Task: estimate the PBE0 result for 2H-WSe2 (P63/mmc).
Answer: theoretical min. direct gap 2.735 eV
As measured, it has a smallest direct gap of 1.62 eV (300 K, piezoreflectance).

Q: What does PBEsol+U give for Zn$_{2}$TiGeO$_{6}$ (R3) (remark: doubtful)?
A: The direction-averaged hole mass m$_{h}$ (harmonic mean) is 1.311 m_0.